| crystal | space group | system | method | remark | result | lab value |
|---|---|---|---|---|---|---|
| TiFe3 | Pm-3m | - | RPA@PBEsol | doubtful: it includes the strain energy of another functional's geometry | formation energy per atom 0.04 eV atom⁻¹ | - |
| AlGaTeSSe | Pc, No. 7 | - | DFT (r2SCAN) | - | cell volume per atom 28.8 Å3/atom | - |
| PbCdSe2 | C2/m, No. 12 | - | DFT (r2SCAN) | - | m_e* 0.15 m0 | - |
| In3B2SbAs4 | Imm2, No. 44 | under uniaxial strain of -2.4% in the [100] direction | DFT (PBEsol) | - | D(E) averaged from about 0.2 eV below to about 0.2 eV above E_F 0.160 states/eV per atom; axial stress under uniaxial loading (tensile positive) -1.932 GPa | - |
| Cs2InBiI6 | R3, No. 146 | - | DFT (PBEsol) | - | crystal density 4.772 g/cm³; ⟨d_NN⟩ 3.250 angstrom; a-axis length 8.816 angstrom; lattice parameter c 20.95 angstrom; average of the 6 shortest interatomic distances from the Cs site 4.042 angstrom | - |
| hafnium disulfide | P-3m1, No. 164 | in the PtS2 lattice | r2SCAN+D3(BJ) | - | bulk elastic modulus 115 GPa | - |
| In2SnI6 | R3, No. 146 | - | rev-vdW-DF2 | - | calculated bandgap 1.40 eV | - |
| BaCaLi2Bi4 | Imma, No. 74 | - | PET-OMAD-S (machine-learned potential) | - | cell volume per atom 29.0 Å3/atom | - |
| YAu2Sn | Fm-3m, No. 225 | - | MACE-MPA-0 (machine-learned potential) | - | formation energy per atom -0.69 eV atom⁻¹ | - |
| BeZrIrAl | F-43m, No. 216 | - | r2SCAN-L | - | optical transition energy (median) 2.640 eV | - |
| Cd5Hg2S7 | R3m, No. 160 | in the Cd5Hg2Se7 lattice | DFT (PBEsol) | doubtful: the gap is so narrow that the bands may be crossed or inverted | calculated bandgap 0.14 eV | - |
| Zn3SSe2 | P3m1, No. 156 | - | DFT (PBEsol) | - | m_e* 0.12 m0 | - |
| CuAlF4 | P-43m | at 2 GPa | SevenNet-l3i5 (machine-learned potential) | - | cell volume per atom 13.8 Å3/atom | - |
| Ta4Se3S5 | R3m | - | r2SCAN+D3(BJ) | - | formation energy per atom -1.12 eV atom⁻¹ | - |
| VAg2 | Cmcm, No. 63 | - | BEEF-vdW | - | calculated bandgap 0.00 eV | - |
| ZrGeO4 | I41/a | - | SevenNet-l3i5 (machine-learned potential) | - | cell volume per atom 10.8 Å3/atom | volume = 10.41 Å³/atom (diffraction) |
| CaRh3Ge2 | P6/mmm | -3% uniaxial strain along [0001], other dimensions held | hybrid DFT (HSE06) | - | strain energy per atom 15.83 meV/atom; axial stress under uniaxial loading (tensile positive) -10.14 GPa | - |
| Ti3Nb3CN5 | P3m1, No. 156 | - | DFT (PBEsol) | - | D(E) averaged from about 0.4 eV below to about 0.4 eV above E_F 0.440 states/eV per atom | - |
| Ti2Se3 | R-3m, No. 166 | - | DFT (r2SCAN) | - | calculated bandgap 0.00 eV | - |
| Y2Ni3MnGe4 | P-4m2, No. 115 | -0.8% equibiaxial strain in (001) | DFT (r2SCAN) | - | cell volume per atom 16.2 Å3/atom | - |
| WCo4NiSi9 | R3m, No. 160 | under uniaxial strain of -3.6% in the [1-100] direction | hybrid DFT (HSE06) | - | calculated bandgap 0.00 eV | - |
| α-carbon tetrafluoride | - | P = 2 GPa | rVV10 | - | cell volume per atom 11.0 Å3/atom | CF4 (C2/c) at ambient pressure: volume = 13.32 Å³/atom (diffraction) |
| AgInTeS | I2_12_12_1, No. 24 | - | PET-MAD-S 1.6+D3(BJ) (machine-learned potential) | - | cell volume per atom 28.2 Å3/atom | - |
| Hf4Zr4Mo3WIr4 | P-43m, No. 215 | +3% equibiaxial strain in (001) | hybrid DFT (HSE06) | - | calculated bandgap 0.00 eV | - |